First-principles data

Li2GeO3 (Cmc21) was studied in MS2, where its second-order elastic constant C33 equals 140 GPa, its second-order elastic constant C44 equals 54.1 GPa and its second-order elastic constant C66 equals 37.9 GPa.
Within HSE, B2 YRh (Pm-3m, no. 221) is found to have a magnetic moment of 0.05 μ_B/atom.
Experiment gives RuSb2 (Pnnm) a band gap of 0.29 eV (marcasite, single crystal, electrical resistivity). marcasite-type ruthenium diantimonide (Pnnm, no. 58) (structure relaxed at the r²SCAN level) was studied in mBJ, where its theoretical VBM–CBM gap equals 0.18 eV.
Within r²SCAN, Sc2Al (P63/mmc, no. 194) is found to have an energy required to separate the solid into free neutral atoms of 4.25 eV per atom.
In the lab, Mo3Al (Pm-3n) shows a = 4.95 Å (A15). A15 Mo3Al was studied in HSE06+D3, where its unit-cell edge length a equals 4.854 Å.
FeB-type titanium monoboride was studied in revTPSS, where its magnetic moment equals 0.00 μ_B/atom.
In experiments on SnTe (Fm-3m), the band gap is 0.18 eV. Within PBE0, rock-salt SnTe (Fm-3m) is found to have a theoretical VBM–CBM gap of 0.73 eV.
Experimentally, MgSiO3 (R-3) has a shear modulus of 132 GPa (akimotoite), a Poisson's ratio of 0.24 (akimotoite), a C11 of 472 GPa (ilmenite structure, 298 K), a C12 of 168 GPa (ilmenite structure, 298 K) and a C13 of 70 GPa (ilmenite, single crystal). Experimentally, MgSiO3 (phase not stated) has a Young's modulus of 90 GPa (ceramic). akimotoite (magnesium metasilicate) was studied in LAK, where its isotropic shear modulus equals 137 GPa, its isotropic Young's modulus equals 338 GPa, its isotropic Poisson's ratio equals 0.237, its second-order elastic constant C11 equals 472 GPa, its second-order elastic constant C12 equals 150 GPa and its second-order elastic constant C13 equals 79.6 GPa.
When Li2SiO3 (Cmc21) is measured, a = 9.36, b = 5.395, c = 4.675 Å (diffraction, on the paper's own axes). dilithium metasilicate (Cmc21, no. 36) was studied in PBE0, where its unit-cell edge length a equals 9.362 Å, its b-axis length equals 5.375 Å and its c-axis lattice parameter equals 4.673 Å.
Within revPBE+D3, CaFeSi2O6 (C2/c, no. 15) is found to have a second-order elastic constant C33 of 236 GPa, a second-order elastic constant C44 of 47.8 GPa and a second-order elastic constant C66 of 65.8 GPa.
As measured, NiTiO3 (R-3) has a volume of 10.08 Å³/atom (diffraction). ilmenite nickel titanium trioxide (R-3, no. 148) was studied in r²SCAN0, where its mean atomic volume equals 9.9 Å³ per atom.
Measurements on PbMoO4 (I41/a) find a formation enthalpy of -1060 kJ/mol, or -1.83 eV/atom (solution calorimetry). wulfenite (lead molybdenum oxide) (I41/a, no. 88) was studied in HSE, where its ΔHf equals -1.79 eV per atom.
In experiments on TiSe2 (P-3m1), a = 3.533 Å. 1T-titanium(IV) selenide was studied in rev-vdW-DF2, where its unit-cell edge length a equals 3.519 Å and its c-axis lattice parameter equals 6.000 Å.
Within LDA, Ba5In4Te4S7 (Imm2, no. 44) is found to have a ΔHf of -1.35 eV per atom.
When BaMoO4 (I41/a) is measured, the volume is 16.67 Å³/atom (298 K, diffraction). Within B3LYP, scheelite-type BaMoO4 (I41/a) is found to have a mean atomic volume of 17.4 Å³ per atom.
In the lab, CdSe (P63mc) shows a formation enthalpy of -140 kJ/mol, or -0.75 eV/atom (298 K, thermochemical tables). wurtzite cadmium(II) selenide (P63mc, no. 186) was studied in optB86b-vdW, where its ΔHf equals -0.56 eV per atom.
When Na3SbS4 (P-421c) is measured, a = 7.163, c = 7.295 Å (tetragonal, synchrotron powder XRD). Within r²SCAN+D4, tetragonal sodium tetrathioantimonate is found to have a unit-cell edge length a of 7.084 Å and a c-axis lattice parameter of 7.292 Å.
When Er2S3 (P21/m) is measured, the band gap is 2.58 eV (monoclinic, single crystal). Within optB86b-vdW, delta-Er2S3 (P21/m) (remark: 4f levels left out) is found to have a theoretical VBM–CBM gap of 1.38 eV.
In the lab, DyVO4 (I41/amd) shows a C11 of 242 GPa (tetragonal I4_1/amd, 298 K, Brillouin scattering) and a C12 of 50 GPa. Within optB88-vdW, dysprosium orthovanadate (I41/amd, no. 141) is found to have an isotropic shear modulus of 51.6 GPa, an isotropic Young's modulus of 138 GPa, an isotropic Poisson's ratio of 0.335, a second-order elastic constant C11 of 256 GPa, a second-order elastic constant C12 of 49.6 GPa and a second-order elastic constant C13 of 85.9 GPa.
Experiment gives K2Se (Fm-3m) a volume of 37.69 Å³/atom (diffraction). Within LDA, antifluorite dipotassium selenide is found to have a mean atomic volume of 34.5 Å³ per atom.
Experimentally, ZrZn2 (Fd-3m) has a volume of 16.86 Å³/atom (diffraction). C15 ZrZn2 (Fd-3m) was studied in GGA-PBEsol, where its mean atomic volume equals 16.1 Å³ per atom.
In the lab, MnNiSb (F-43m) shows a saturation moment per atom of 1.31 μB (cubic, low temperature). half-Heusler MnNiSb was studied in r²SCAN+D4, where its magnetic moment equals 1.35 μ_B/atom.
Within r²SCAN+rVV10, corrected for spin-orbit coupling, AgAuTe4 (P2/c, no. 13) is found to have a ΔHf of -0.07 eV per atom.
Experimentally, MnMoO4 (C2/m) has a volume of 14.23 Å³/atom (diffraction). Within r²SCANh, alpha-manganese(II) molybdate (C2/m, no. 12) is found to have a mean atomic volume of 14.2 Å³ per atom.